CdIn₂S₄ (Fd3̄m, no. 227) by GGA-PBEsol -> formation energy -0.63 eV/atom
wolframite-type MgMoO₄ by PBE+U -> formation energy -2.36 eV/atom; vs experimental value: MgMoO4 (C2/m): formation enthalpy -329.9 kcal/mol, or -2.384 eV/atom (298 K)
Rb₅Li₆B₁₁O₂₂ (C2, no. 5) by r²SCAN -> computed band gap 4.97 eV
KTP-type RbTiO(PO₄) by optB86b-vdW -> lattice constant a 12.994 Å, lattice constant b 6.531 Å, lattice constant c 10.563 Å; vs experimental value: a = 12.963, b = 6.503, c = 10.562 Å (293 K, diffraction, on the paper's own axes)
CaC2-type LuC₂ by B3LYP -> volume 13.3 Å³/atom
Cd₃As₂ (I4₁/acd, no. 142) by r²SCAN+D4 -> volume 25.6 Å³/atom; vs experimental value: volume 25.36 Å³/atom (100 K, diffraction)
rocksalt YbS by MS2 -> formation energy -2.28 eV/atom; vs experimental value: formation enthalpy -97.9 kcal/mol (298 K)
monoclinic KYbW₂O₈ by r²SCAN+rVV10, corrected for spin-orbit coupling -> computed band gap 0.83 eV
α-Mg₃Bi₂ (P3̄m1, no. 164) by MS2 -> lattice constant a 4.662 Å, lattice constant c 7.323 Å; vs experimental value: a = 4.666, c = 7.401 Å (D5_2 (La2O3 type))
WAl4 (Cm) by RPBE -> lattice constant a 5.309 Å, lattice constant b 17.924 Å, lattice constant c 5.273 Å, cell angle β 100.00 degrees
tetragonal scheelite BiVO₄ by revPBE+D3 -> computed least direct gap 2.21 eV
CsErZnTe3 (Cmcm), on the r2SCAN+rVV10 structure by PBE0 (remark: 4f levels left out) -> computed least direct gap 2.75 eV; vs experimental value: band gap 2.12 eV (orthorhombic, approximate)
TlBiS₂ (R3̄m, no. 166) by rev-vdW-DF2 -> lattice constant a 4.125 Å, lattice constant c 22.050 Å; vs experimental value: a = 4.1, c = 21.9 Å (x-ray diffraction)
BaGa₄Se₇ (Pc, no. 7) by r²SCAN -> volume 26.9 Å³/atom; vs experimental value: volume 26.01 Å³/atom (93 K, diffraction)
alpha-quartz-type GaAsO4 (P3121) by revPBE+D3 -> computed band gap 3.31 eV
Co₂MnGe (Fm3̄m, no. 225) by AM05 -> volume 11.2 Å³/atom
B20 RuGe by r²SCAN -> cohesive energy 5.34 eV per atom
NaBaP3O9 (P212121) by r²SCANh -> computed band gap 7.28 eV
chalcopyrite ZnSnAs₂ by r²SCAN0 -> computed band gap 1.59 eV; vs experimental value: band gap 0.7 eV
Na₇Co₂O₆ (C2/c, no. 15) by HSEsol -> volume 13.9 Å³/atom; vs experimental value: volume 14.47 Å³/atom (diffraction)
Ni (Fm-3m) by r²SCAN -> bulk modulus 221 GPa; vs experimental value: bulk modulus 190 GPa (polycrystal, 300 K)
Cu2MgSiS4 (Pmn21) by GGA-PBEsol -> volume 18.3 Å³/atom; vs experimental value: volume 18.83 Å³/atom (293 K, diffraction)
Cr₃C₂ (Pnma, no. 62) by vdW-DF3-opt2 -> bulk modulus 334 GPa; vs experimental value: bulk modulus 319 GPa (polycrystal, ultrasonic interferometry)
L21 Ru₂MnGa by r²SCAN -> lattice constant a 5.960 Å; vs experimental value: a = 5.992 Å (L21, 298 K)